Computed values

DFT (r2SCAN) run on BaPdO₃ [P6₃/mmc, #194] finished: direction-averaged hole mass m_h (harmonic mean) = 2.925 mₑ
OFR2 run on W2CoAl3 [R-3m] finished: electronic density of states near the Fermi level (within about 0.2 eV) = 0.302 states/eV per atom
PET-OMat-S (machine-learned potential) run on VFe₂Sn₃ [Cmmm, #65] finished: bulk elastic modulus = 76 GPa
DFT (PBEsol) run on Nb₄CdGaC₂ [P-6m2, #187] finished: enthalpy of formation = -0.53 eV/atom
PET-OMat-S (machine-learned potential) run on Ni6Cu5Al [Immm], +2% uniaxial strain along [010], other dimensions held finished: E_strained − E_unstrained = 2.815 meV atom⁻¹, stress along the uniaxial loading direction (positive for tension) = 3.932 GPa
DFT (PBEsol) run on AuAlO2 [Pna21] finished: conduction-band effective mass = 0.97 mₑ
DFT (PBEsol) run on Gd2Pd6In [P-3m1] finished: Debye temperature (elastic) = 193.7 K
rev-vdW-DF2 run on VCl₃ [C2/c, #15], 2 GPa finished: average volume per atom = 22.3 A^3/atom [observed: VCl3 (R-3) at ambient pressure: volume = 22.62 Å³/atom (diffraction)]
DFT (PBEsol) run on CaTeO₃ [P2₁/c, #14] finished: direction-averaged hole mass m_h (harmonic mean) = 3.466 mₑ
r²SCAN+SOC run on HfPd2In [P4/mmm], +1.5% uniaxial strain along [100] finished: electronic density of states near the Fermi level (within about 0.2 eV) = 0.462 states/eV per atom, ⟨v_F⟩ = 4.374 10⁵ m/s, E_strained − E_unstrained = 1.057 meV atom⁻¹, stress along the uniaxial loading direction (positive for tension) = 1.193 GPa
revTPSS run on Au₄Zn₂Al [I4/mmm, #139] finished: electronic density of states near the Fermi level (within about 0.2 eV) = 0.292 states/eV per atom
DFT (r2SCAN) run on ordered PtGe₁.₅Si₀.₅ [Aem2, #39] finished: D_calc = 10.33 g/cm³, mean nearest-neighbor separation = 2.545 Å, a = 5.924 Å, b = 11.65 Å, unit-cell parameter c = 5.929 Å, average Pt-site bond length (9 nearest neighbors) = 2.635 Å
DFT (LDA) run on Mn₈Co₁₀NiPd [I4/mmm, #139], biaxially strained by +2.4% in the (001) plane finished: electronic density of states near the Fermi level (within about 0.4 eV) = 1.368 states/eV per atom, spin polarisation of the electronic states near the Fermi level = 18.14 %, largest on-site spin moment = 2.507 μ_B
MACE-MPA-0 (machine-learned potential) run on ScFe₂Ga₄ [I4/mmm, #139] finished: average volume per atom = 14.7 A^3/atom
EAM (force field) run on D022 TaPd₃, uniaxial [100] strain of +1.6% finished: E_strained − E_unstrained = -1.348 meV atom⁻¹, stress along the uniaxial loading direction (positive for tension) = -1.624 GPa
hybrid DFT (HSE06) run on TaCoIr [Cmcm, #63], using the TaCoNi cell parameters finished: electronic density of states near the Fermi level (within about 0.2 eV) = 0.512 states/eV per atom
DFT (r2SCAN) run on SrMg₂Ag₄ [I4/mmm, #139], uniaxial [110] strain of +1% (remark: doubtful) finished: electronic density of states near the Fermi level (within about 0.2 eV) = 0.327 states/eV per atom
DFT (PBEsol) run on Cd₃Hg₂Se₄Te [Imm2, #44] finished: Hill shear modulus = 14.58 GPa, E_Hill = 39.77 GPa, ν_H = 0.364, longitudinal wave speed c_L in a polycrystal = 3.204 km s⁻¹, speed of sound (shear waves, polycrystal) = 1.481 km s⁻¹, Debye temperature (elastic) = 160.7 K
GAM run on Mg₂Ta₂O₇ [C2/m, #12] finished: optical absorption threshold at 10 per micron = 4.653 eV, reflectance R at λ = 589 nm = 11.09 %, optical constant n at 589 nm = 1.998, extinction coefficient k at 589 nm = 0.000, optical constant n at 193 nm = 2.285, extinction coefficient k at 193 nm = 0.728
PBEsol+SOC run on FeS [P-6m2], on the lattice of TiS finished: electronic density of states near the Fermi level (within about 0.2 eV) = 0.833 states/eV per atom, largest on-site spin moment = 2.682 μ_B, magnitude of the largest atomic orbital magnetic moment = 0.061 μ_B [observed: unstrained FeS (hexagonal): ordered moment = 4 μB (for Fe, neutron diffraction)]
HSE06+D3(BJ) run on WSn₂S₄Se₂ [P3m1, #156] (remark: doubtful: the gap is so narrow that the bands may be crossed or inverted) finished: calculated band-gap energy = 0.12 eV
DFT (PBEsol) run on Eu₃ScPt₄ [P4/mmm, #123] finished: electronic density of states near the Fermi level (within about 0.2 eV) = 2.853 states/eV per atom, spin polarisation of the electronic states near the Fermi level = 88.13 %, largest on-site spin moment = 6.676 μ_B
DFT (r2SCAN) run on Ba₆ScPbO₂ [I4/mmm, #139] finished: electronic density of states near the Fermi level (within about 0.4 eV) = 1.061 states/eV per atom
evGW@r²SCAN run on Al₃B₂As₄Sb [Cm, #8] finished: calculated direct gap E_g,dir = 1.769 eV